{"formula": "Ba3AlPO7", "sg": "P63mc, hexagonal", "xc": "r2SCAN", "calculated lowest direct band-gap energy E_dir [eV]": 3.809}
{"formula": "rutile germanium oxide", "case": "-1.5% uniaxial deformation along [001]", "xc": "HSE06@PBE", "calculated lowest direct band-gap energy E_dir [eV]": 3.593, "observed": "unstrained GeO2 (rutile, P42/mnm): band gap 4.68 eV (10 K, optical absorption)"}
{"formula": "SrCaF4", "sg": "P4/mmm, tetragonal", "xc": "rSCAN", "calculated lowest direct band-gap energy E_dir [eV]": 7.395}
{"formula": "MgCdZnSe3", "sg": "P3m1, trigonal", "xc": "WC", "calculated lowest direct band-gap energy E_dir [eV]": 0.949}
{"formula": "InGaAlP3", "sg": "P3m1, trigonal", "case": "ε_biax = +2% in the (0001) plane", "xc": "PBEsol", "calculated lowest direct band-gap energy E_dir [eV]": 0.894}
{"formula": "ZnIn2SiO6", "sg": "I4/m, tetragonal", "xc": "HSE06", "calculated lowest direct band-gap energy E_dir [eV]": 2.389}
{"formula": "In2GaAlN4", "sg": "I-4, tetragonal", "xc": "HSE06", "calculated lowest direct band-gap energy E_dir [eV]": 2.079}
{"formula": "geikielite (magnesium metatitanate)", "xc": "HSE06", "calculated lowest direct band-gap energy E_dir [eV]": 5.263, "observed": "band gap 3.7 eV (geikielite)"}
{"formula": "GaAl2N3", "sg": "P-3m1, trigonal", "case": "+2.4% biaxial strain in (0001), no Poisson relaxation", "xc": "HSE06@PBE", "calculated lowest direct band-gap energy E_dir [eV]": 3.508, "observed": "GaAl2N3 (alloy, P63mc): band gap 4.87 eV (film, optical transmittance and reflectance)"}
{"formula": "Al6N5P", "sg": "P-6m2, hexagonal", "xc": "HSE06@PBE", "calculated lowest direct band-gap energy E_dir [eV]": 2.272}
{"formula": "SrSnHf2O6", "sg": "P4/mmm, tetragonal", "case": "under 2 GPa", "xc": "HSE06", "calculated lowest direct band-gap energy E_dir [eV]": 4.127}
{"formula": "CsSrCl3", "sg": "Cm", "case": "+1.5% uniaxial strain along [100]", "xc": "PBE0@PBE", "calculated lowest direct band-gap energy E_dir [eV]": 7.325}
{"formula": "W2MoTe6", "sg": "P3m1", "xc": "r2SCAN+rVV10", "calculated lowest direct band-gap energy E_dir [eV]": 1.007}
{"formula": "GaAlBP3", "sg": "P3m1, trigonal", "xc": "HSE06@PBE", "calculated lowest direct band-gap energy E_dir [eV]": 1.918}
{"formula": "In3SbTe6", "case": "2D form", "xc": "PBEsol", "calculated lowest direct band-gap energy E_dir [eV]": 0.560}
{"formula": "AlBN2", "sg": "P-6m2, hexagonal", "xc": "PBE+D3", "calculated lowest direct band-gap energy E_dir [eV]": 2.369}